DFT results

lead titanate (space group #99), +3% biaxial strain in the (001) plane / r2SCAN0 / computed energy band gap 3.89 eV
tetragonal rutile tin dioxide, -2% biaxial strain in the (001) plane / HSE06+D3(BJ) / computed energy band gap 2.97 eV; vs measured: unstrained SnO2 (P42/mnm): band gap = 3.47 eV (298 K)
Ru2Si (space group #189) / DFT (PBEsol) / computed energy band gap 0.00 eV
LuTiN2 (space group P4/mmm) / DFT (PBEsol) / computed energy band gap 0.00 eV
wurtzite zinc oxide / GW (G0W0 from PBEsol) / computed energy band gap 2.05 eV; vs measured: band gap = 3.4 eV
InAl2N2Sb (space group I-4m2) / DFT (PBEsol) / computed energy band gap 0.00 eV
rock-salt barium telluride / HSEsol / computed energy band gap 2.19 eV
ordered Hf0.25Ti0.75 (space group #221) / LAK / computed energy band gap 0.00 eV
ordered Si0.5Ge0.5 (space group #166) / DFT (PBEsol) / computed energy band gap 0.33 eV; vs measured: Si0.5Ge0.5 (alloy, amorphous): optical gap = 1.45 eV (film, hydrogenated a-Si,Ge:H, about 50 at.% Ge, glow discharge, Tauc plot)
CaCd2As2 (space group #164) / GW (G0W0 from PBE) / computed energy band gap 0.81 eV
BeTe (space group F-43m), +1% uniaxial strain along [111], other dimensions held / hybrid DFT (HSE06) / computed energy band gap 2.61 eV; vs measured: unstrained BeTe (F-43m): band gap = 2.8 eV
Nb3Ni (space group #221) / DFT (PBE) / computed energy band gap 0.00 eV
chalcopyrite lithium indium telluride (space group #122) / GLLB-SC / computed energy band gap 2.62 eV; vs measured: band gap = 1.46 eV (chalcopyrite)
LaVO4 (space group I41/amd), on the lattice of LuVO4 / DFT (PBE) / computed energy band gap 3.09 eV; vs measured: unstrained LaVO4 (monoclinic monazite, P21/c): band gap = 3.5 eV (powder)
δ-titanium hydride (space group #225) / revPBE / computed energy band gap 0.00 eV; vs measured: band gap = 0 eV (metallic, no gap)
MgGeN2 (space group R-3m) / DFT (PBEsol) / computed energy band gap 2.37 eV; vs measured: MgGeN2 (Pna21): band gap = 4.28 eV (film, optical transmittance)
rock-salt NaCl (space group Fm-3m) / GW (G0W0 from PBE) / computed energy band gap 8.07 eV; vs measured: band gap = 8.8 eV (cubic)
OsSi (space group Pm-3m) / DFT (r2SCAN) / computed energy band gap 0.00 eV; vs measured: OsSi (cubic FeSi type, P213): band gap = 0.34 eV (300 K)
Nowotny–Juza lithium zinc phosphide, -1% uniaxial strain along [001] / GW (G0W0 from PBEsol) / computed energy band gap 1.68 eV; vs measured: unstrained LiZnP (F-43m): band gap = 2.04 eV (direct)
CsAu (space group Pm-3m), +2.4% biaxial strain in the (110) plane, other dimensions held / HSE06@PBE / computed energy band gap 1.06 eV; vs measured: unstrained CsAu (Pm-3m): band gap = 2.5 eV
2H-silicon carbide (space group #186) / revPBE / computed energy band gap 2.35 eV; vs measured: band gap = 3.2 eV (2H)
NaLi5S3 (space group Imm2) / WC / computed energy band gap 3.30 eV
germanium disulfide (space group #122), on the lattice of GeSe2 / HSE06@PBE / computed energy band gap 3.50 eV; vs measured: unstrained GeS2 (phase not stated): band gap = 3.4 eV
indium nitride (space group #216) / DFT-LDA / computed energy band gap 0.00 eV; vs measured: band gap = 0.61 eV (zincblende, direct)